URu2Si2 (I4/mmm)
functional: revPBE+D3
remark: in its own antiferromagnetic order
net spin moment: 0.0 Bohr magnetons per atom

GaBr3 (gallium tribromide) (P21/c)
functional: OFR2
formation energy per atom: -0.8 eV per atom
measured: GaBr3 (phase not stated): formation enthalpy = -386.6 kJ/mol (298 K)

CeB6 (Pm-3m)
functional: r²SCAN0
formation energy per atom: -0.6 eV per atom
measured: formation enthalpy = -351.46 kJ/mol, or -0.52038 eV/atom (298 K)

CuSiO3·H2O (R-3)
functional: HSE06+D3
remark: in its own antiferromagnetic order
net spin moment: 0.0 Bohr magnetons per atom

Th2Se5 (Pbcn)
functional: RPBE
unit-cell parameter a: 8.081 Å
lattice parameter b: 10.852 Å
c-axis length: 8.089 Å
measured: a = 7.922, b = 10.716, c = 7.938 Å (diffraction, on the paper's own axes)

paraelectric SbSI (Pnma)
functional: HSEsol
compression modulus: 17 GPa

alpha-scandium
functional: r²SCAN0
elastic stiffness c33: 151 GPa
elastic stiffness c44: 42.7 GPa
elastic stiffness c66: 40.7 GPa
measured: C33 = 106.2 GPa (single crystal, 300 K), C44 = 27.7 GPa (hcp, single crystal, 298 K), C66 = 26.8 GPa (hcp, single crystal, 298 K)

alpha-manganese sulfate
functional: LAK
formation energy per atom: -1.8 eV per atom
measured: formation enthalpy = -1064 kJ/mol (298 K)

bixbyite In2O3 (Ia-3)
functional: vdW-DF-cx
calculated Eg^dir: 1.07 eV
measured: optical gap = 3.7 eV (roughly, the onset of strong absorption, above a weak onset, at an unstated temperature)

Cs3Cu2I5 (Pnma)
functional: r²SCAN+rVV10
formation energy per atom: -1.2 eV per atom

Cs2SnI6 (Fm-3m)
functional: PBE+D3
unit-cell parameter a: 11.638 Å
measured: a = 11.628 Å (cubic vacancy-ordered perovskite, powder XRD)

B33 HfPt (Cmcm)
functional: HSEsol
formation energy per atom: -1.3 eV per atom
measured: formation enthalpy = -226 kJ/mol, or -1.171 eV/atom (experimental value quoted from Gachon et al.)

Bi12GeO20 (I23), on the r2SCAN structure
functional: CAM-B3LYP
calculated band gap: 6.5 eV
measured: band gap = 3.25 eV (photoconductivity)

InTe (Fm-3m)
functional: r²SCAN+rVV10
remark: without LO-TO splitting
top zone-centre optical mode: 88 cm-1

ZrSiO4 (I41/amd)
functional: revPBE
low-frequency dielectric constant: 14
measured: static permittivity = 12 (zircon, 293 K)

double perovskite Ba2MgWO6 (Fm-3m)
functional: B3LYP
formation energy per atom: -3.0 eV per atom

Dy2O3 (Ia-3), on the r2SCAN structure
functional: DD-RSH-CAM
remark: 4f levels left out
calculated band gap: 6.9 eV
measured: band gap = 4.8 eV

2H-SnS2 (P-3m1)
functional: AM05
remark: it relaxed far from the starting structure; without LO-TO splitting
top zone-centre optical mode: 350 cm-1
measured: highest zone-centre phonon = 339 cm⁻¹ (single crystal, room-temperature far-infrared reflectivity)

demicheleite-(I) (bismuth sulfoiodide)
functional: vdW-DF2
cell volume per atom: 36 Å³ per atom
measured: volume = 29.62 Å³/atom (diffraction)

B6P (R-3m), on the r2SCAN structure
functional: QSGW with the vertex
calculated Eg^dir: 3.80 eV

Ba3MgSb2O9 (P63/mmc)
functional: r²SCAN+rVV10
low-frequency dielectric constant: 16
measured: static permittivity = 21.5 (ceramic, at 5.1 GHz)

Ti2InC MAX phase
functional: vdW-DF3-opt2
elastic stiffness c33: 256 GPa
elastic stiffness c44: 90.3 GPa
elastic stiffness c66: 112 GPa

BaCu2GeS4 (P3121)
functional: MS2
cell volume per atom: 22 Å³ per atom
measured: BaCu2GeS4 (P31): volume = 21.65 Å³/atom (diffraction)

matlockite-type bismuth oxybromide
functional: optB88-vdW
remark: without LO-TO splitting
top zone-centre optical mode: 448 cm-1